Calculated properties

With r2SCAN, from the optical spectrum, we obtain for TaSe3 (#11) an ω_p,intra of 4.92 eV.
With r2SCAN, we obtain for the (101) surface of WRh (#123) an E_surf of 2.82 J/m².
Calculations on sulvanite-type Cu3NbTe4 (P-43m) with HSE06 yield a magnetization M of 0.00 μ_B/atom.
Calculations on Mg3Ga9O16 (#115) with r2SCAN yield an energy width ΔE of the transparent range above the lowest plasmon resonance of 0.00 eV, a width of the hyperbolic energy window of 0.51 eV, a C* of 13, a CIELAB lightness of 20, a CIELAB a* of 0.00 and a CIE b* of -13.
With HSE06, we obtain for Ba2Hf2Si3O12 (P213) a theoretical minimum direct energy gap of 6.24 eV and a bandgap calculated with spin–orbit coupling (SOC) of 6.23 eV.
With r2SCANh, we obtain for NaNbO3 (#167) a V/N of 12.9 Å3/atom. Measurements on NaNbO3 (Pbcm) find a volume of 11.88 Å³/atom (diffraction).
Calculations on Mg23Sb3N3 (#99) with r2SCAN yield a density of 2.87 g/cm3, an energy relative to competing phases of 30 meV atom⁻¹, an atomisation energy per atom of 2.48 eV per atom and a total density of states (TDOS) at E_F of 0.23 per eV per atom.
With r2SCAN, we obtain for Pd2Ag2Zn (I4/mmm) a density of 10.60 g/cm3, an energy relative to competing phases of -2 meV atom⁻¹, an atomisation energy per atom of 3.39 eV per atom and a total density of states (TDOS) at E_F of 0.24 per eV per atom.
Calculations on Rb3MgTiBr9 (#162) with r2SCAN yield a V/N of 32.6 Å3/atom.
Calculations on SiB2O5 (#19) with harmonic phonons in HSE06 (as a correction to r2SCAN's) yield a wavenumber of the lowest-lying q = 0 optical phonon at the HSE06 level (negative for an unstable mode) of 69 cm⁻¹, a HSE06 highest zone-center phonon frequency without the non-analytical correction of 1442 cm⁻¹, a minimum phonon frequency over cell-doubling q-points from HSE06 (negative values denote imaginary frequencies) of 45 cm⁻¹, a frequency of the most unstable phonon mode in HSE06 (negative, or 0 if all modes are stable) of 0 cm⁻¹, a HSE06 phonon cutoff frequency ω_max of 1443 cm⁻¹ and a HSE06 mean phonon frequency ⟨ω⟩ of 672 cm⁻¹.
Calculations on Rb5AlO4 (#14) with HSE06 yield a theoretical VBM–CBM gap of 2.90 eV.
With anisotropic Eliashberg theory in r2SCAN, we obtain for TiNb4MoSn2 (Pm) a r2SCAN superconducting critical temperature from the anisotropic Eliashberg equations of 12.9 K.
With Meep, on r2SCAN with the gap of HSE06, we obtain for YBi7Mo4O24 (#1) an efficiency η of a metalens zone (λ = 633 nm) of 54 %.
Calculations on Li16Cu5Ge5Te3 (#160) with r2SCAN yield a shear modulus of elasticity of 30 GPa and an elastic modulus of 73 GPa.
With r2SCAN, we obtain for the (210) surface of LaPd3Se4 (#223) an E_surf of 0.77 J/m².
With r2SCAN, we obtain for perovskite CaMnO3 (#62) a bulk modulus B of 199 GPa. In experiments on CaMnO3 (Pnma), the bulk modulus is 195 GPa (orthorhombic perovskite, 300 K, synchrotron powder XRD in diamond anvil cell).